Calculated properties

When HfGeN2O (space group I4mm, No. 107) is calculated with MACE-MPA-0 (machine-learned potential) (remark: without LO-TO splitting), the highest phonon wavenumber at q = 0 (without LO–TO splitting) is 801 1/cm.
We ran GGA-PBEsol on CsMgAgTe2 (space group I-4m2, No. 119) (remark: without LO-TO splitting) and found that its highest phonon wavenumber at q = 0 (without LO–TO splitting) is 252 1/cm.
When Ag3Cd (space group Pm-3m, No. 221) is calculated with HSE (remark: without LO-TO splitting), the highest phonon wavenumber at q = 0 (without LO–TO splitting) is 147 1/cm.
We ran GGA-PBEsol on Rb2CuAuC4 (space group Pmmm, No. 47) (pressure: 1.5 GPa) (remark: without LO-TO splitting) and found that its highest phonon wavenumber at q = 0 (without LO–TO splitting) is 2014 1/cm.
When FeGa2Te4 (space group P-42m) is calculated with r²SCAN (remark: not the ground state; without LO-TO splitting), the highest phonon wavenumber at q = 0 (without LO–TO splitting) is 227 1/cm.
We ran HSE on LiZrSe2 (space group P-3m1) (-1.5% uniaxial strain along [0001]) (remark: without LO-TO splitting) and found that its highest phonon wavenumber at q = 0 (without LO–TO splitting) is 341 1/cm.
We ran r²SCAN+D3(BJ) on tetradymite-type Bi2Te2Se (space group R-3m, No. 166) (+1.5% [1-100] uniaxial strain) (remark: without LO-TO splitting) and found that its highest phonon wavenumber at q = 0 (without LO–TO splitting) is 153 1/cm. Experiment gives unstrained Bi2Te2Se (ordered tetradymite, quintuple layers Te-Bi-Se-Bi-Te, R-3m) a highest zone-centre phonon of 154.6 cm⁻¹ (single crystal, 10 K, Raman scattering).
We ran GGA-PBEsol on CaYPt2 (space group P4/mmm, No. 123) (remark: without LO-TO splitting) and found that its highest phonon wavenumber at q = 0 (without LO–TO splitting) is 237 1/cm.
We ran GGA-PBEsol on ZrNbP2 (space group R3m) (remark: without LO-TO splitting) and found that its highest phonon wavenumber at q = 0 (without LO–TO splitting) is 403 1/cm.
When Ga2STe2 (space group Imm2, No. 44) (pressure: 6 GPa) is calculated with r²SCAN (remark: without LO-TO splitting), the highest phonon wavenumber at q = 0 (without LO–TO splitting) is 395 1/cm.
We ran r²SCAN on ordered In0.75Ga0.25Bi (space group I-42m, No. 121) (remark: without LO-TO splitting) and found that its highest phonon wavenumber at q = 0 (without LO–TO splitting) is 174 1/cm.
When HgB2C8P8 (space group P-3m1, No. 164) is calculated with rVV10 (remark: without LO-TO splitting), the highest phonon wavenumber at q = 0 (without LO–TO splitting) is 1383 1/cm.